According to r2SCAN, Sr4ON2 (P2/m) has a volume per atom of 23.6 Å3/atom.
According to r²SCAN+U, Na2CaMn3Si6O18 (P1) has a ΔE<sub>f</sub> of -2.78 eV per atom.
At the PET-OMat, harmonic, on a structure that the potential relaxed and DFT didn't level, orthorhombic NaTiHg (Pbcm, #57) shows a MLIP-predicted lowest ω<sub>opt</sub>(Γ) (< 0 if imaginary) of 6 cm-1, a ML-potential frequency of the top Gamma-point phonon excluding the LO shift of 265 cm-1, a lowest cell-doubling zone-boundary phonon frequency (MLIP, imaginary modes shown as negative) of -33 cm-1, a largest imaginary phonon frequency from a machine-learning potential (given as negative, 0 if none) of -33 cm-1 and a MLIP maximum phonon frequency of 265 cm-1.
According to HSE06, tetragonal Li<sub>2</sub>YbGeTe<sub>4</sub> (I-42m, #121) has a calculated minimum direct band gap of 0.44 eV.
According to r²SCAN+rVV10, bobierrite (Mg<sub>3</sub>(PO<sub>4</sub>)<sub>2</sub>·8H<sub>2</sub>O) has a volume per atom of 8.2 Å3/atom.
According to r²SCAN+rVV10, triclinic GeSbBr<sub>8</sub> (P-1, #2) has a calculated minimum direct band gap of 2.39 eV.
According to r²SCAN+rVV10, triclinic Pt<sub>2</sub>Se (P-1, #2) has a magnetic moment of 0.00 Bohr magnetons per atom.
According to r2SCAN, orthorhombic Zr<sub>3</sub>CoZn (Pmc2<sub>1</sub>, #26) has a calculated energy band gap of 0.00 eV.
At the r2SCAN level, monoclinic Mn<sub>2</sub>Ni<sub>3</sub>Ga (C2/m, #12) shows a magnetic moment of 1.58 Bohr magnetons per atom.
At the r2SCAN level, orthorhombic ordered Sc<sub>0.2</sub>In<sub>0.8</sub>N (Cmc2<sub>1</sub>, #36) shows an E<sub>hull</sub> (compound itself excluded from the hull) of 63 meV atom⁻¹.
According to HSE06, half-Heusler LiCaAs has a calculated minimum direct band gap of 2.83 eV, a calculated E<sub>g</sub>^SOC of 2.37 eV, a D<sub>calc</sub> of 2.75 g/cm3 and an E<sub>hull</sub> (compound itself excluded from the hull) of 99 meV atom⁻¹.
According to r2SCAN, monoclinic IrV<sub>2</sub>O<sub>6</sub> (C2/m, #12) has a D<sub>calc</sub> of 7.11 g/cm3, an E<sub>hull</sub> (compound itself excluded from the hull) of 31 meV atom⁻¹, an E<sub>coh</sub> of 5.78 eV per atom and a density of states at the Fermi energy of 0.35 per eV per atom.
According to r²SCAN+rVV10, Bi2Mo2O7 (Fd-3m) has a magnetic moment of 0.36 Bohr magnetons per atom.
At the r2SCAN level, ZnAl2SiN4 (Imma) shows a ΔE<sub>f</sub> of -1.22 eV per atom.
At the r²SCAN+U level, alpha-sodium manganese dioxide (C2/m, #12) shows a calculated energy band gap of 2.18 eV.
According to r2SCAN, monoclinic TaSiN<sub>3</sub> (Cc, #9) has a magnetic moment of 0.00 Bohr magnetons per atom.
At the r2SCAN level, orthorhombic thorium sesquiselenide (Pmc2<sub>1</sub>, #26) shows a calculated energy band gap of 0.00 eV.
According to HSE06, orthorhombic aluminum oxide (Cmc2<sub>1</sub>, #36) has a calculated minimum direct band gap of 6.06 eV. Experiment gives Al2O3 (α (sapphire), R-3c) a band gap of 8.8 eV.
At the r2SCAN level, Sc3Fe2CoGe3 (Pnma) shows a D<sub>calc</sub> of 5.98 g/cm3, an E<sub>coh</sub> of 4.79 eV per atom and a density of states at the Fermi energy of 0.517 per eV per atom.
At the r2SCAN level, monoclinic SbO(AsO<sub>4</sub>) (C2/c, #15) shows a volume per atom of 13.4 Å3/atom. Measurements on SbO(AsO4) (P212121) find a volume of 14.04 Å³/atom (diffraction).
According to r²SCAN+rVV10, NiP2Se7 (C2/c) has a magnetic moment of 0.00 Bohr magnetons per atom.
According to r²SCAN+rVV10, orthorhombic SnMo<sub>2</sub>O<sub>5</sub> (Pmmm, #47) has a volume per atom of 12.2 Å3/atom.
According to r2SCAN, tetragonal MgMn<sub>3</sub>Al<sub>2</sub>Ge<sub>2</sub> (P-4m2, #115) has a maximum local magnetic moment of 3.69 μB, a μ<sub>0M</sub> of 0.36 T, a magnitude of the spin polarization at the Fermi level of 26 % and an energy of the lowest non-ferromagnetic order relative to the ferromagnetic state of -41.1 meV per magnetic atom.
According to r2SCAN, hexagonal Cr<sub>8</sub>GaGe<sub>3</sub>C<sub>4</sub> (P-6m2, #187) has a D<sub>calc</sub> of 6.65 g/cm3, an E<sub>hull</sub> (compound itself excluded from the hull) of -1 meV atom⁻¹, an E<sub>coh</sub> of 4.61 eV per atom and a density of states at the Fermi energy of 0.38 per eV per atom.
At the HSE06 level, cubic Y<sub>2</sub>Tc<sub>2</sub>O<sub>7</sub> (Fd-3m, #227) shows a magnetic moment of 0.00 Bohr magnetons per atom.
According to r²SCAN+rVV10, Ti2Se5 (P-1) has a volume per atom of 22.1 Å3/atom.
At the r²SCAN+DMFT at 600 K with a fixed double counting level, rhombohedral Mn<sub>2</sub>IrH<sub>6</sub> (R-3m, #166) (double counting: fixed, bands: r2scan, kelvin: 600) shows a minimum of the magnetic-ion character at the VBM and at the CBM (DMFT, 0 if gapless or if the gap is set by a wide band) of 0.00 % and a mean persistent Mn moment (DMFT) of 4.04 μB.
At the r²SCAN+U+rVV10 level, trigonal Co<sub>3</sub>TeO<sub>5</sub> (P3<sub>1</sub>21, #152) shows a D<sub>calc</sub> of 6.12 g/cm3 and an E<sub>hull</sub> (compound itself excluded from the hull) of 35 meV atom⁻¹.
At the r2SCAN level, rhombohedral CsSbO<sub>3</sub> (R-3, #148) shows a D<sub>calc</sub> of 5.02 g/cm3, an E<sub>hull</sub> (compound itself excluded from the hull) of -9 meV atom⁻¹ and an E<sub>coh</sub> of 4.06 eV per atom.
At the r²SCAN+U level, rhombohedral CaMnFe<sub>4</sub>O<sub>8</sub> (R3m, #160) shows a maximum local magnetic moment of 4.05 μB, a μ<sub>0M</sub> of 0.00 T and an energy of the lowest non-ferromagnetic order relative to the ferromagnetic state of -132 meV per magnetic atom.
At the PBEsol+DMFT at 600 K, paramagnetic level, orthorhombic KBaNbMoO<sub>6</sub> (Fddd, #70) (double counting: following, bands: pbesol, kelvin: 600) shows an E<sub>g</sub> (DMFT, paramagnetic) of 0.0 eV, a DMFT mass renormalization of 2.04, a DMFT-calculated electronic heat capacity coefficient per f.u. of 29.7 mJ/(mol K²), a maximum persistent local magnetic moment along one axis in the paramagnetic state (DMFT) of 0.86 μB and a maximum root-mean-square z component of the instantaneous local moment in DMFT of 1.85 μB.
At the HSE06 level, triclinic Mn<sub>2</sub>(NH<sub>3</sub>)(NH<sub>2</sub>)N (P-1, #2) shows a calculated minimum direct band gap of 1.50 eV.